Simulation summary

Compound & Symmetry & Case & experiment & Method & Remark & Result \\
\hline
rocksalt lanthanum arsenide & Fm-3m, #225 & Vac_As[0] center, 32-atom supercell & - & DFT (r2SCAN) & - & average DOS within approximately ±0.4 eV of the Fermi level 0.274 states/eV per atom \\
Pt3Au & Pm-3m, #221 & - & - & DFT (r2SCAN) & doubtful: it includes the strain energy of another functional's geometry & ΔE_mix vs. Fm-3m Pt and Fm-3m Au 59.51 meV atom⁻¹ \\
platinum diarsenide (PtAs2) & C2/m, #12 & (001) surface plane, thickness t = 16.6 Å & - & optB88-vdW & - & average DOS within approximately ±0.2 eV of the Fermi level 0.410 states/eV per atom \\
osbornite (titanium nitride) & - & (110) surface plane, thickness t = 4.5 Å & - & DFT (PBEsol) & doubtful: the k-mesh, or the interpolation on it, may be too coarse & average DOS within approximately ±0.2 eV of the Fermi level 0.557 states/eV per atom \\
YScInGaN4 & P2/m, #10 & - & - & SevenNet-l3i5 (machine-learned potential) & - & θD from the mean sound velocity 472.0 K \\
silver copper sulfide (AgCuS) & Cmcm, #63 & (100) surface plane, thickness t = 7.8 Å & - & PET-OMat-S (machine-learned potential) & - & surface energy 0.1 J m⁻² \\
(010) ordered Mg0.4Zn0.6Te surface & R3m, #160 & thickness t = 6.6 Å & - & r²SCAN+D4 & - & VBM depth below vacuum 5.7 eV \\
(001) W3GeSi5 surface & C2, #5 & thickness t = 6.6 Å & - & DFT (PBE) & - & work function Φ 4.5 eV \\
(100) tetragonal strontium titanate surface & - & thickness t = 5.6 Å & SrTiO3 (cubic perovskite, Pm-3m): ionisation energy = 7.5 eV ((001) face, photoelectron spectroscopy) & r²SCAN+D3(BJ)-ATM & - & VBM depth below vacuum 5.7 eV \\
ordered TiNiSi0.25Ge0.75 & Pm, #6 & - & - & SevenNet-l3i5 (machine-learned potential) & - & formation enthalpy -0.8 eV per atom \\
Ti3CoPd2Ge3 & Amm2, #38 & - & - & DFT (PBE) & - & formation enthalpy -0.6 eV per atom \\
galena (PbS) & Fm-3m & (001) surface, 17.7 Å film & bulk PbS (NaCl type, Fm-3m): band gap = 0.42 eV (300 K, direct) & hybrid DFT (HSE06) & - & computed electronic band gap 1.5 eV \\
(100) Si3CGe2 surface & Imm2, #44 & thickness t = 7.2 Å & - & DFT (PBEsol) & - & mean nearest-neighbour distance 2.028 Å; height difference between the highest and lowest nuclei in the film 6.119 Å; smallest interatomic separation 1.797 Å \\
WS2 & Pmn21 & sheet, 1 layer & - & PBE+D3(BJ) & - & mean nearest-neighbour distance 2.420 Å; vertical height h between the lowest and highest atoms 3.495 Å; a-axis lattice constant 3.166 Å; cell length b 5.680 Å \\
SrMg2FeH8 & P-3m1, #164 & - & a = 4.517, c = 6.581 Å (powder X-ray diffraction) & DFT (PBE) & - & a-axis lattice constant 4.487 Å; unit-cell edge length c 6.580 Å \\
BiSb3STe2Se3 & Cm, #8 & - & - & PBE+D3 & doubtful: it includes the strain energy of another functional's geometry & energy of mixing ΔE_mix (reference states: BiSb3STe5 and BiSb3SSe5, both in space group Cm) 13.14 meV atom⁻¹ \\